compound; symmetry; case; theory; remark; result; observed
ZrHfGe2O8; P-4m2; -; DFT (PBEsol); without LO-TO splitting; highest Γ-point phonon frequency 738 cm⁻¹; -
kyanite (Al2SiO5); P-1; -; r2SCAN meta-GGA; -; mean atomic volume 9.2 Å³ per atom; volume = 9.19 Å³/atom (diffraction)
AlInCu2O4; P-31m; -; HSE06 hybrid DFT; doubtful: it includes the strain energy of another functional's geometry; relative energy vs. P-3m1 ordering -57.39 meV/atom; -
GaBP2; R3m; -1.6% biaxial strain in the (0001) plane; PET-OMat-S (machine-learned potential); without LO-TO splitting; highest Γ-point phonon frequency 709 cm⁻¹; -
Al2ScInN4; Cm; -; PET-OMAD-S (machine-learned potential); -; mean atomic volume 12.6 Å³ per atom; -
thortveitite-type Mn2P2O7; -; -1% biaxial strain in the (100) plane; r2SCAN meta-GGA; -; magnetization M 0.91 μ_B/atom; -
Ir3Zr2Li3B; R3m; -; PET-OMAD-S (machine-learned potential); -; "Hill-averaged shear modulus G_H 48.01 GPa; Hill-averaged Young's modulus 129.5 GPa; elastic stiffness constant C11 252.0 GPa; elastic stiffness constant C12 128.8 GPa; elastic stiffness constant C13 79.90 GPa; elastic stiffness constant C33 218.1 GPa"; -
Ni2CoSi6; I4/mmm; -; DFT (PBE); -; D(E) averaged from about 0.2 eV below to about 0.2 eV above E_F 0.167 states/eV per atom; -
RbLiNb2O6; R3; -; MACE-MPA-0 (machine-learned potential); -; mean atomic volume 17.0 Å³ per atom; -
NaMnO2; C2/m; on the lattice of NaNiO2; PET-OMat-S (machine-learned potential); -; B_0 143 GPa; -
PbSnPt5; P4/mmm; -; DFT (PBEsol); -; D(E) averaged from about 0.2 eV below to about 0.2 eV above E_F 0.278 states/eV per atom; -
Al2In2SbAs3; Pm; -; HSE06@PBE; -; theoretical minimum direct band gap 1.148 eV; -
Ge2CO2; I-4m2; -1% biaxial strain in the (001) plane; DFT-LDA; -; "strain energy per atom 2.238 meV/atom; average in-plane stress (σ_xx + σ_yy)/2 (tensile > 0) -3.175 GPa"; -
Ca2OF2; Cmmm; at 4.5 GPa; DFT (PBEsol); -; CBM effective mass 0.65 m_e; -
ordered Sn0.5Si0.5O2; Cmmm; -; DFT (PBEsol); -; CBM effective mass 0.27 m_e; -
HgMg3STe3; Pmm2; -1% uniaxial strain along [100]; DFT (PBEsol); -; CBM effective mass 0.15 m_e; -